DFT results

hybrid DFT (HSE06) gives Fr2Tl2I3Br (space group Pm) (-2% uniaxial strain along [001]) a largest Tl–ligand distance in the first coordination shell of 3.679 angstrom.

DFT (r2SCAN) predicts that CdBe3Te4 (space group Pmm2) (remark: without LO-TO splitting) has an ω_max(Γ) of 496 cm-1.

TM predicts that Hf2Zr4B3C (space group C2) has an atomic volume of 16 Å³/atom.

rev-vdW-DF2 gives K2NaN9 (space group C2/m) an electron band mass of 1.03 mₑ.

optB88-vdW gives ZrSn3S5Se3 (space group R3m) a calculated band gap of 0.2 eV.

MACE-MPA-0 (machine-learned potential) predicts that AuCu6Zn (space group P4/mmm) has a lowest zone-center optical phonon frequency (negative if imaginary) of 87.26 cm-1.

DFT (r2SCAN) predicts that Rb2AuH5 (space group I4mm) has an atomic volume of 20 Å³/atom.

DFT (PBEsol) predicts that Ba2SrCaTa2O9 (space group P-3m1) has a compression modulus of 135 GPa.

DFT (PBEsol) gives beta-LiAl (space group Fd-3m) (+2.25% biaxial strain in the (110) plane) an electronic density of states near the Fermi level (within about 0.2 eV) of 0.199 states/eV per atom, an avg. Fermi velocity v_F of 5.569 10⁵ m/s, a Drude ħω_p (rms average over x, y and z) of 3.175 eV, a ⟨ρλ⟩ (orientational average) of 30.52 10⁻¹⁶ Ω m², an elastic strain energy of 5.652 meV/atom and an average in-plane stress (tensile positive) of 2.559 GPa.

DFT (PBEsol) predicts that FrAu2CuSe2 (space group C2/m) has a lowest zone-center optical phonon frequency (negative if imaginary) of 34.24 cm-1, a mean clamped-ion dielectric constant of 6.421 and a mean long-wavelength refractive index of 2.534.

rSCAN gives Ga5P2As2Sb (space group R3m) (remark: doubtful: the gap is so narrow that the bands may be crossed or inverted) a calculated band gap of 0.1 eV.

r²SCAN+D4 predicts that LaBrI2 (space group Cmcm) (remark: doubtful: it includes the strain energy of another functional's geometry) has a formation enthalpy of -2.2 eV per atom.

PET-OMAD-S (machine-learned potential) predicts that CuAlSnSe4 (space group I-4) (+2% biaxial strain in the (001) plane, other dimensions held) has an elastic strain energy of 4.194 meV/atom and an average in-plane stress (tensile positive) of 1.326 GPa.

DFT (r2SCAN) predicts that Sn2Ge2STe3 (space group R3m) (-1.5% biaxial strain in the (0001) plane) (remark: without LO-TO splitting) has an ω_max(Γ) of 220 cm-1.

DFT (LDA) gives Ga3InAs2Sb2 (space group Pmm2) an elastic Debye temperature θ_D of 262.2 K.

Measurements on GaN (P63mc) find a volume of 11.52 Å³/atom (diffraction). hybrid DFT (HSE06) predicts that zinc blende gallium nitride has an atomic volume of 11 Å³/atom.

hybrid DFT (HSE06) predicts that BiGaF6 (space group R-3) (+0.5% biaxial strain in the (11-20) plane) has a lattice parameter c of 14.46 angstrom, a D_calc of 4.898 g/cc, a nearest-neighbor distance averaged over all atoms of 1.943 angstrom, a shortest bond length from Bi to its first coordination sphere of 2.266 angstrom, a largest Bi–ligand distance in the first coordination shell of 2.267 angstrom and a strain along the (11-20) plane normal of -0.036 %.

OFR2 gives MgAg2TiS4 (space group I-4) an atomic volume of 22 Å³/atom.

hybrid DFT (HSE06) gives NaIrTe2 (space group P63/mmc) (-0.75% biaxial strain in the (0001) plane) a calculated direct gap E_g,dir of 1.393 eV, an elastic strain energy of 1.301 meV/atom and an average in-plane stress (tensile positive) of -1.076 GPa.

PET-OMat-S (machine-learned potential) gives NaGeSb (space group P63mc) (-1% biaxial strain in the (0001) plane) (remark: without LO-TO splitting) an ω_max(Γ) of 218 cm-1.

hybrid DFT (HSE06) gives SrMgS2O8 (space group R-3) a formation enthalpy of -2.1 eV per atom.

DFT (PBEsol) predicts that CsHF (space group C2/m) (remark: doubtful) has a hole conductivity effective mass (directional harmonic mean) of 2.022 mₑ.

BEEF-vdW gives half-Heusler HfIrAs (space group F-43m) an atomic volume of 19 Å³/atom.

DFT (r2SCAN) predicts that Ba2TiS2Te2 (space group I4/mmm) has a formation enthalpy of -1.9 eV per atom.

HSE12s predicts that TaVPt6 (space group Cmmm) (+1.6% biaxial strain in the (001) plane) has an electronic density of states near the Fermi level (within about 0.2 eV) of 0.438 states/eV per atom, a spin polarisation near the Fermi level of 16.31 %, a maximum local spin moment of 1.914 μB, an elastic strain energy of 42.99 meV/atom and an average in-plane stress (tensile positive) of 7.343 GPa.

DFT (PBEsol) gives InAl4As4Bi (space group R3m) an atomic volume of 26 Å³/atom.

DFT (PBEsol) gives Nb6CN5 (space group Amm2) a bulk resistivity at room temperature of 20 micro-ohm cm.

DFT (PBEsol) predicts that MgTlO6Cl (space group P312) has a lowest zone-center optical phonon frequency (negative if imaginary) of 47.21 cm-1.

optB88-vdW gives CoPtNiSi3 (space group R3m) (remark: doubtful: it includes the strain energy of another functional's geometry) a formation enthalpy of -0.3 eV per atom.

DFT (LDA) gives Pb4ZnS3Se2 (space group I4mm) a formation enthalpy of -0.5 eV per atom.

hybrid DFT (HSE06) predicts that Hf2V4CN5 (space group P3m1) has an electronic density of states near the Fermi level (within about 0.4 eV) of 0.408 states/eV per atom.

B1WC gives Ra2LaPO6 (space group Fm-3m) a calculated direct gap E_g,dir of 5.893 eV.